crystal	symmetry	experiment	method	remark	cell volume per atom [A^3/atom]
Fe3Pt4Ni2	C2/m, monoclinic	-	PBEsol	-	13.0
Cu8P	I4/mmm, tetragonal	-	SevenNet-0 (machine-learned potential)	-	11.8
ThNAt	P4/nmm, tetragonal	-	r²SCAN+D3(BJ)	-	27.5
ordered Al0.5In0.5Sb	Amm2, orthorhombic	-	PET-OMAD-S (machine-learned potential)	-	25.0
Heusler MnRu2Ga	-	-	PBEsol	not the ground state	12.9
rock-salt scandium monoselenide	-	volume = 20.09 Å³/atom (diffraction)	r²SCAN+D3(BJ)	-	20.0
NiAg3Cu2Al8	Pm, monoclinic	-	PBEsol	-	14.8
Y3In2N5	Immm	-	SevenNet-0 (machine-learned potential)	-	14.2
MgZn3Hf4N8	C2, monoclinic	-	PBEsol	doubtful: it relaxed to a cell whose proportions differ from the given one's by over 8%	13.4
La2CoRh3Pt6	C2/m, monoclinic	-	PBEsol	not the ground state	17.4
SiC3O8	C2	-	SevenNet-0 (machine-learned potential)	-	10.4
Na2ZnPH	P21/m, monoclinic	-	PBEsol	-	16.8
Ta5Nb	R-3m, rhombohedral	-	HSE06	-	18.5
ordered InCl0.6I0.4	C2/m, monoclinic	-	MACE-MPA-0 (machine-learned potential)	-	38.7
Mg4MoW3N8	Imm2	-	PBEsol	-	9.6
Nb5Fe	C2/m, monoclinic	-	r2SCAN	-	16.9
CsAgCl2	Cmcm	volume = 29.84 Å³/atom (diffraction)	r2SCAN	-	30.0
Mg4SeSTe2	I-4, tetragonal	-	PBEsol	-	28.5
Sr4Au4BiSb	P4/m, tetragonal	-	r²SCAN+SOC	-	28.2
VTe5	Cmcm, orthorhombic	-	r²SCAN+D3(BJ)	-	31.4
GaSF	P3m1, trigonal	-	rVV10	-	19.7
WMnNi2	I4/mmm, tetragonal	-	PBEsol	-	11.7
Li2UN2	P-3m1	-	PBEsol	-	11.3
U2Sb2BiAs	P-4m2, tetragonal	-	PBEsol	-	25.1
RaPtBr6	R-3m, rhombohedral	-	PET-MAD-S 1.6 (machine-learned potential)	-	32.5
Hf3GaO	Cmcm	-	r2SCAN	-	16.2
MgPd3Cu2	P-3m1, trigonal	-	PET-MAD-S 1.6 (machine-learned potential)	-	14.0
Sc4Ir2CoNi	C2/m, monoclinic	-	PBEsol	-	15.6
Sc2RuCo	P4/mmm, tetragonal	-	r2SCAN	-	15.6
rock-salt vanadium(III) nitride	Fm-3m, cubic	volume = 8.77 Å³/atom (diffraction)	SCAN	-	8.6
Sr2CaLaTe4	P2/m	-	r2SCAN	-	35.3
V5GaGe2	I4/mcm, tetragonal	-	r2SCAN	-	13.6